r²SCAN+D3(BJ) run on HfZrS3Te (space group P3m1) finished: length of lattice vector a = 3.726 angstrom, unit-cell edge length c = 12.23 angstrom, mass per unit volume = 5.576 g/cc, mean nearest-neighbor separation = 2.608 angstrom, min. S–1NN distance = 2.521 angstrom, longest S–X distance (X = first-shell neighbor) = 2.579 angstrom
r2SCAN run on 9R-barium ruthenate (space group R-3m, no. 166), uniaxial strain ε = -2.4% along [11-20] finished: length of lattice vector a = 5.757 angstrom, unit-cell edge length c = 21.65 angstrom, mass per unit volume = 7.007 g/cc, mean nearest-neighbor separation = 2.149 angstrom, min. Ru–1NN distance = 1.961 angstrom, longest Ru–X distance (X = first-shell neighbor) = 2.008 angstrom [experimental value: unstrained BaRuO3 (9R, R-3m): a = 5.75, c = 21.6 Å (ceramic)]
r²SCAN+D3(BJ) run on W3MoS3Se5 (space group P3m1, no. 156) finished: length of lattice vector a = 3.247 angstrom, unit-cell edge length c = 25.64 angstrom, mass per unit volume = 8.076 g/cc, mean nearest-neighbor separation = 2.467 angstrom, min. W–1NN distance = 2.415 angstrom, longest W–X distance (X = first-shell neighbor) = 2.525 angstrom
PBEsol run on Zr2PtPdGa2 (space group P-6m2, no. 187) finished: length of lattice vector a = 4.461 angstrom, unit-cell edge length c = 5.808 angstrom, mass per unit volume = 10.34 g/cc, mean nearest-neighbor separation = 2.681 angstrom
r2SCAN run on ordered Sn0.2Ge0.6Si0.2 (space group Imm2, no. 44) finished: length of lattice vector a = 4.096 angstrom, cell length b = 4.101 angstrom, unit-cell edge length c = 29.11 angstrom, mass per unit volume = 4.954 g/cc, mean nearest-neighbor separation = 2.484 angstrom
PBEsol run on Mg2ScGe (space group P4/mmm, no. 123) finished: length of lattice vector a = 4.140 angstrom, unit-cell edge length c = 4.445 angstrom, mass per unit volume = 3.623 g/cc, mean nearest-neighbor separation = 2.927 angstrom
r2SCAN run on Cs2SeF2Cl4 (space group I4/mmm, no. 139) finished: length of lattice vector a = 7.125 angstrom, unit-cell edge length c = 10.30 angstrom, mass per unit volume = 3.330 g/cc, mean nearest-neighbor separation = 2.523 angstrom, average nearest-neighbor distance for chlorine atoms = 2.436 angstrom
HSE06 run on CuSnF6 (space group P-1), -1.5% uniaxial strain along [010] finished: length of lattice vector a = 5.225 angstrom, cell length b = 5.291 angstrom, unit-cell edge length c = 5.447 angstrom, mass per unit volume = 4.328 g/cc, mean nearest-neighbor separation = 1.935 angstrom, min. Cu–1NN distance = 1.934 angstrom
r2SCAN run on La2AgSi (space group Fm-3m, no. 225) finished: length of lattice vector a = 7.529 angstrom, mass per unit volume = 6.440 g/cc, mean nearest-neighbor separation = 3.260 angstrom
PBEsol run on InCuHfSe3 (space group Cmcm, no. 63) finished: length of lattice vector a = 3.753 angstrom, cell length b = 14.13 angstrom, unit-cell edge length c = 9.916 angstrom, mass per unit volume = 7.498 g/cc, mean nearest-neighbor separation = 2.576 angstrom
r2SCAN run on RbLiZnS2 (space group C2/c, no. 15) finished: length of lattice vector a = 7.535 angstrom, cell length b = 11.17 angstrom, unit-cell edge length c = 6.327 angstrom, mass per unit volume = 3.301 g/cc, mean nearest-neighbor separation = 2.582 angstrom, interaxial angle β in the conventional cell = 123.0 degrees
r2SCAN run on Mg6NiPtPd4 (space group I4/mmm, no. 139), uniaxial strain ε = +0.8% along [001] finished: length of lattice vector a = 4.245 angstrom, unit-cell edge length c = 20.45 angstrom, mass per unit volume = 7.437 g/cc, mean nearest-neighbor separation = 2.711 angstrom, min. Pt–1NN distance = 2.691 angstrom, longest Pt–X distance (X = first-shell neighbor) = 3.002 angstrom
r²SCAN+D3(BJ) run on Ga2Se3 (space group C2/m) finished: length of lattice vector a = 13.48 angstrom, cell length b = 3.689 angstrom, unit-cell edge length c = 10.17 angstrom, mass per unit volume = 4.986 g/cc, mean nearest-neighbor separation = 2.399 angstrom, interaxial angle β in the conventional cell = 97.46 degrees
r2SCAN run on Ca2Mg3Pd2 (space group C2/m, no. 12), biaxial ε∥ = +1%, (001) plane finished: length of lattice vector a = 10.69 angstrom, cell length b = 4.336 angstrom, unit-cell edge length c = 7.625 angstrom, mass per unit volume = 3.770 g/cc, mean nearest-neighbor separation = 2.830 angstrom, min. Ca–1NN distance = 3.041 angstrom
r2SCAN run on CsK4CuO2Se (space group P4/mmm), +0.75% uniaxial strain along [001] finished: length of lattice vector a = 5.293 angstrom, unit-cell edge length c = 9.383 angstrom, mass per unit volume = 2.930 g/cc, mean nearest-neighbor separation = 2.512 angstrom, min. Cs–1NN distance = 2.908 angstrom, longest Cs–X distance (X = first-shell neighbor) = 2.908 angstrom
r2SCAN run on TiSn (space group P63/mmc) finished: length of lattice vector a = 3.916 angstrom, unit-cell edge length c = 6.695 angstrom, mass per unit volume = 6.221 g/cc, mean nearest-neighbor separation = 2.813 angstrom
r2SCAN run on HfGe (space group Cmcm, no. 63) finished: length of lattice vector a = 3.753 angstrom, cell length b = 10.02 angstrom, unit-cell edge length c = 3.854 angstrom, mass per unit volume = 11.51 g/cc, mean nearest-neighbor separation = 2.659 angstrom
r2SCAN run on YV2Ga2 (space group I4/mmm, no. 139), pressurized to 10 GPa finished: length of lattice vector a = 3.719 angstrom, unit-cell edge length c = 11.74 angstrom, mass per unit volume = 6.754 g/cc, mean nearest-neighbor separation = 2.573 angstrom, min. Ga–1NN distance = 2.458 angstrom, longest Ga–X distance (X = first-shell neighbor) = 2.523 angstrom
r2SCAN run on hexagonal lanthana finished: length of lattice vector a = 3.935 angstrom, unit-cell edge length c = 6.126 angstrom, mass per unit volume = 6.585 g/cc, mean nearest-neighbor separation = 2.438 angstrom [experimental value: a = 3.937, c = 6.13 Å (hexagonal), density = 6.51 g/cm³ (approximate)]
r2SCAN run on Sn5GeSi3C (space group Cm, no. 8), pressurized to 1 GPa finished: length of lattice vector a = 21.38 angstrom, cell length b = 4.102 angstrom, unit-cell edge length c = 5.813 angstrom, mass per unit volume = 5.156 g/cc, mean nearest-neighbor separation = 2.388 angstrom, min. C–1NN distance = 2.211 angstrom
HSE06+D3 run on sulfur (space group P3221, no. 154), uniaxial strain ε = +1.5% along [0001] finished: length of lattice vector a = 8.004 angstrom, unit-cell edge length c = 4.391 angstrom, mass per unit volume = 1.967 g/cc, mean nearest-neighbor separation = 2.048 angstrom, min. S–1NN distance = 2.047 angstrom, longest S–X distance (X = first-shell neighbor) = 2.051 angstrom [experimental value: unstrained S (rhombic α, Fddd): density = 2.07 g/cm³ (293 K)]
PBEsol run on ZnTaVO6 (space group P1) finished: length of lattice vector a = 3.738 angstrom, cell length b = 5.318 angstrom, unit-cell edge length c = 6.833 angstrom, mass per unit volume = 5.100 g/cc, mean nearest-neighbor separation = 1.793 angstrom, min. Zn–1NN distance = 1.896 angstrom
r2SCAN run on La2NiZn (space group Amm2, no. 38) finished: length of lattice vector a = 4.563 angstrom, cell length b = 3.920 angstrom, unit-cell edge length c = 11.43 angstrom, mass per unit volume = 6.526 g/cc, mean nearest-neighbor separation = 2.786 angstrom, min. Ni–1NN distance = 2.632 angstrom
r2SCAN run on ilmenite-type lithium niobate, biaxial ε∥ = +1%, (0001) plane finished: length of lattice vector a = 5.261 angstrom, unit-cell edge length c = 14.18 angstrom, mass per unit volume = 4.333 g/cc, mean nearest-neighbor separation = 1.945 angstrom, min. Li–1NN distance = 2.170 angstrom, longest Li–X distance (X = first-shell neighbor) = 2.263 angstrom [experimental value: unstrained LiNbO3 (R-3): a = 5.212, c = 14.356 Å (diffraction); unstrained LiNbO3 (ilmenite, R3c): density = 4.628 g/cm³ (single crystal)]